Calculated properties

crystal  symmetry  case  functional  remark  result  measured
trirutile Bi2MgO6  -  -  DFT-HSE06  -  calculated minimum direct energy gap 1.04 eV  band gap 1.66 eV (trirutile, powder, UV-Vis diffuse reflectance)
Ca2ScO3  Immm  As at an interstitial site  DFT-r2SCAN  -  volume change on inserting one As atom 50.0 Å³; net cell magnetic moment change ΔM for one added As atom 0.00 μ_B  -
Zr4CuGe  P4/mcc  (100) face  DFT-r2SCAN  -  surface energy σ 1.98 J/m²  -
Cu16Zn7BeGe8S32  P-42m  -  r²SCANh  -  volume per atom 18.4 Å3/atom  -
Fe5Ni3  P4/mmm  (112) face  DFT-r2SCAN  -  electron work function 4.95 eV  -
Mg2HgCdS4  P-4m2  (001) face  r²SCAN+rVV10  -  surface energy σ 0.37 J/m²  -
In17Sn12  I-43m  (110) surface  DFT-r2SCAN  on (110), nearest to In  r2SCAN energy of CO2 fragments coadsorbed on neighboring sites 1.06 eV  -
hexagonal GeSb2Te4  -  (0001) face  r²SCAN+D4  -  IP 5.03 eV  -
Zr16PdAs15  Im-3m  -  DFT-r2SCAN  -  volume per atom 20.3 Å3/atom  -
Ce5Si3  P63/mcm  -  r²SCAN+rVV10  -  volume per atom 26.9 Å3/atom  -
HgBeTe2  I-42d  -  r²SCAN+rVV10  -  minimum swap energy ΔE_swap over pairs of unlike atoms 0.52 eV  -
mullite-type PrMn2O5  -  -  DFT-HSE06  4f levels left out  calculated energy band gap 3.36 eV  -
wurtz-kesterite Cu2ZnSiS4  -  (011) face  DFT-r2SCAN  -  surface energy σ 0.40 J/m²  -
LiMgAlH6  P321  -  DFT-HSE06  -  volume per atom 8.8 Å3/atom  -
YTe3  Cmcm  (010) face  rev-vdW-DF2  -  electron work function 5.01 eV  -
A-type Y2O3  P-3m1  -  DFT-r2SCAN  -  magnetic moment per atom 0.00 μB per atom  -
La4Te3S  R-3m  (01-18) face  DFT-r2SCAN  -  electron work function 2.66 eV  -
Rb4SeBr2  I41/amd  -  r²SCAN+rVV10  -  formation energy per atom -1.63 eV atom⁻¹  -
CaMoO4  I41/amd  -  DFT-HSE06  -  calculated energy band gap 5.28 eV  CaMoO4 (tetragonal scheelite, I41/a): band gap 3.79 eV (powder, UV-vis diffuse reflectance)
Y2Al3Si  R-3m  (20-25) face  DFT-r2SCAN  -  electron work function 3.33 eV  -
tetragonal double perovskite Sr2CaWO6  -  -  DFT-HSE06  -  calculated energy band gap 4.55 eV  Sr2CaWO6 (P21/c): band gap 3.6 eV (powder, diffuse reflectance)
pseudowollastonite-type SrGeO3  -  -  DFT-r2SCAN  -  volume per atom 16.0 Å3/atom  volume 15.91 Å³/atom (293 K, diffraction)
Mg2CrRh5B2  P4/mbm  (100) face  DFT-r2SCAN  -  oxygen adsorption energy calculated with the r²SCAN functional -1.37 eV; *CO adsorption energy ΔE from r2SCAN -2.30 eV; r²SCAN adsorption energy difference ΔE_O − ΔE_CO 0.933 eV  -
TlBiS2  R-3m  -  HSE06 with spin-orbit coupling  -  minimum direct gap minus fundamental gap from HSE06 with spin-orbit coupling 0.00 eV; E_g(HSE06) − E_g(HSE06+SOC) 0.56 eV  -
Cu2GaTe3  Cc  (33-1) surface  r²SCAN+rVV10  -  surface energy σ 0.58 J/m²  -
Fe5Ge  C2/m  (20-1) face  DFT-r2SCAN  -  surface energy σ 2.16 J/m²  -
C-type Er2Si2O7  -  neutral O vacancy  DFT-r2SCAN  4f moments left out  vacancy-induced change in total magnetic moment 0.00 μ_B  -
SrPb3S4  R-3m  -  DFT-HSE06  -  calculated energy band gap 1.47 eV  -
YSc2Mg2  I4/mmm  (101) surface  DFT-PBEsol  -  electron work function 3.27 eV  -
tau-Zr2Ni21B6  -  -  DFT-r2SCAN  -  mass density 8.50 g cm⁻³; E_hull (compound itself excluded from the hull) -14 meV per atom; cohesion energy 5.41 eV atom⁻¹; DOS(E_F) 0.66 per eV per atom  -
HfZrGe4  Amm2  isolated Sb solute atom  DFT-r2SCAN  -  enthalpy of solution of Sb 0.64 eV; Sb solution enthalpy at saturation 0.82 eV; lattice volume change per dissolved antimony atom 9.1 Å³; change in heat of solution ΔH_sol on going from the elemental reference to saturation 0.18 eV  -
Ag2Al2TeSe3  C2  -  r²SCAN+rVV10  -  calculated minimum direct energy gap 1.68 eV  -